Calculated properties

When a zinc substitutional on aluminum in AlCoMn2 (F-43m, no. 216) (Zn doping level: 12.5%) is calculated with PBEsol+DMFT, the largest long-lived d-shell local moment in the paramagnetic state is 3.299 μB and the largest equal-time local magnetic moment of any d shell is 3.516 μB. When Ge3Lu5O (P6_3/mcm, no. 193) is calculated with DFT-PBEsol, the mean density of states in a window of roughly ±0.4 eV centred on E_F is 0.339 states/eV per atom. We ran DFT-r2SCAN on an AuInTe3Zr(010) slab (P2_1/m, no. 11) (8.1 Å thick layer) (remark: doubtful: it includes the strain energy of another functional's geometry) and found that its surface energy is 0.31 J m⁻². We ran r2SCAN+D3(BJ)-ATM on a neutral O interstitial in NbMo6 (R-3) (35-atom cell) and found that its mean density of states in a window of roughly ±0.4 eV centred on E_F is 0.568 states/eV per atom. When a neutral zinc vacancy (4-fold site) in BaGaZn3 (I4mm, no. 107) (relative to the pure elements, supercell of 25 atoms) is calculated with DFT (LDA) (remark: doubtful: it includes the strain energy of another functional's geometry), the ΔE_f is 0.65 eV. We ran DFT-r2SCAN on HfMoNiTi (P4mm, no. 99) and found that its mean density of states in a window of roughly ±0.2 eV centred on E_F is 0.823 states/eV per atom and its ⟨v_F⟩ is 3.542 10⁵ m/s. When a neutral nitrogen vacancy (site 1 of 4) in AlIn3N4 (Pmn2_1, no. 31) (relative to the pure elements, supercell of 32 atoms) is calculated with DFT-HSE06 (remark: doubtful: it includes the strain energy of another functional's geometry), the ΔE_f is 1.74 eV. We ran DFT-PBEsol on a neutral Ti vacancy in TiCo2Pt (P4/mmm) (32-atom cell) and found that its mean density of states in a window of roughly ±0.4 eV centred on E_F is 1.105 states/eV per atom, its spin polarization around the Fermi energy is -46.67 %, its total spin magnetic moment of the cell is 15.59 μB and its largest atomic spin magnetic moment is 1.258 μB. When GeMgN2 (Pna21) is measured, the band gap is 4.28 eV (film, optical transmittance). We ran DFT-HSE06 on a boron substitutional on germanium in orthorhombic GeMgN2 (1 out of 8) (remark: doubtful: the cell isn't fully relaxed) and found that its calculated width of the largest electronic gap close to E_F is 2.788 eV, its calculated energy gap between occupied and unoccupied states is 1.272 eV, its total spin magnetic moment of the cell is 1 μB and its largest atomic spin magnetic moment is 0.368 μB. When Co4AlSi3Ge4 (I-42m) is calculated with vdW-DF3-opt2, the mean density of states in a window of roughly ±0.4 eV centred on E_F is 0.572 states/eV per atom and the formation energy referenced to the P4/nmm phases of CoSiGe and CoAlGe is -2.148 meV/atom. We ran MACE-MPA-0 (machine-learned potential) on a NiPd2Sb6(10-10) slab (P-31m, no. 162) (5.7 Å thick layer) and found that its surface energy is 0.55 J m⁻². We ran DFT-PBEsol on BaCaCo4Ga8Mg4Sr2 (I4/mmm, no. 139) and found that its calculated energy band gap is 0.00 eV. We ran r2SCAN+rVV10 on an iridium substitutional on platinum in NiPtSr6 (P-31c, no. 163) (1 out of 4) and found that its mean density of states in a window of roughly ±0.4 eV centred on E_F is 0.618 states/eV per atom. When the (11-20) surface of K3Cl2I (P-3m1) (6.9 Å film) is calculated with DFT-r2SCAN, the ionization potential (IP) is 5.40 eV. We ran DFT-PBEsol on a GdP5(001) slab (P2_1/m, no. 11) (15.5 Å thick layer) (remark: doubtful: the gap is so narrow that the bands may be crossed or inverted) and found that its calculated energy band gap is 0.02 eV. We ran DFT-PBEsol on CaCo2PSi (I4mm, no. 107) and found that its mean density of states in a window of roughly ±0.2 eV centred on E_F is 0.618 states/eV per atom, its G_H is 91.50 GPa, its Young's modulus E in the Hill approximation is 222.6 GPa, its single-crystal elastic constant C11 is 249.5 GPa, its single-crystal elastic constant C12 is 74.32 GPa and its single-crystal elastic constant C13 is 85.61 GPa. We ran SevenNet-0+D3(BJ) (machine-learned potential) on beta-Mg2O7P2 and found that its K_0 is 118 GPa. When a sheet of BiBr4Te2 (P-1, no. 2) (1 ML) is calculated with HSE06+D3, the ionization potential (IP) is 7.20 eV. We ran DFT (LDA) on a neutral Zn-on-Ga antisite (site 2 of 3) in Ca2Zn3Ga4Al (P-4m2) (40-atom cell, from the pure elements) (remark: doubtful: it includes the strain energy of another functional's geometry) and found that its ΔE_f is 0.25 eV. When a neutral antimony vacancy in B1 LaSb (32 atoms/cell) is calculated with v2-sregTM, the mean density of states in a window of roughly ±0.4 eV centred on E_F is 0.315 states/eV per atom. When a Mo2P4TaW(11-20) slab (P3m1, no. 156) (8.1 Å thick layer) is calculated with DFT-HSE06, the mean density of states in a window of roughly ±0.2 eV centred on E_F is 0.456 states/eV per atom. We ran DFT-r2SCAN on a fergusonite GdNbO4(010) slab (5.5 Å thick layer) and found that its electron affinity (EA) is 3.19 eV. We ran r2SCAN+rVV10 on a Mo3Nb2(11-20) slab (R-3m, no. 166) (9.0 Å thick layer) and found that its work function Φ is 4.53 eV. When a neutral oxygen vacancy (next to 2 Na and 2 Zn) in KNaO4Zn3 (Cm, no. 8) (27 atoms/cell) is calculated with DD-r2SCANH, the calculated width of the largest electronic gap close to E_F is 2.776 eV and the calculated energy gap between occupied and unoccupied states is 2.776 eV.